Computed values

rock-salt titanium nitride was studied in r²SCAN, where its D(E) averaged from about 0.2 eV below to about 0.2 eV above EF equals 0.405 states/eV per atom, its average band velocity magnitude at EF equals 7.306 10⁵ m/s, its unscreened plasma energy averaged over polarisation directions equals 7.844 eV and its orientation-averaged ρλ product equals 6.046 10⁻¹⁶ Ω m². As measured, TiN (Fm-3m) has a plasma energy of 7 eV.
Within r2SCAN+D3(BJ)-ATM, NbOIBr (space group P1) is found to have a mixing energy relative to NbOBr2 and NbOI2 in the C2 structure of 4.738 meV per atom.
Within HSE, HfTiPd2W2 (space group Imm2) is found to have an enthalpy of formation of -0.05 eV/atom.
Within PET-OMat-S+D3(BJ) (machine-learned potential), In7NP3As3 (space group R3m) is found to have a c44 of 24.28 GPa, a ν (Hill average) of 0.308, an estimated Vickers hardness (empirical correlation) of 4.163 GPa, a longitudinal sound speed in the polycrystalline material of 4.326 km s⁻¹, an isotropic aggregate VS of 2.278 km s⁻¹ and an elastic Debye temperature θD of 258.1 K.
Within HLE16, CaHgCl2 (space group R-3m) is found to have a relative permittivity εr (electronic contribution, averaged over directions) of 2.589, a directionally averaged long-wavelength refractive index of 1.609 and a birefringence (ne − no) of -0.090.
Within HSE, PtCuAl (space group Imm2) is found to have an enthalpy of formation of -0.72 eV/atom.
CdS (cadmium sulfide) (space group R3m) ((0001) in-plane biaxial strain of +2.25%) was studied in r²SCAN (remark: without LO-TO splitting), where its highest optical phonon frequency at Γ equals 287 cm⁻¹. Measurements on CdS (F-43m) find a highest zone-centre phonon of 246 cm⁻¹ (film, 4.1 nm, 100 K, in situ resonant Raman).
LiHF2 (lithium bifluoride) (space group R-3m) was studied in GGA-PBEsol, where its enthalpy of formation equals -2.37 eV/atom. Experimentally, it has a formation enthalpy of -945.3 kJ/mol (298 K).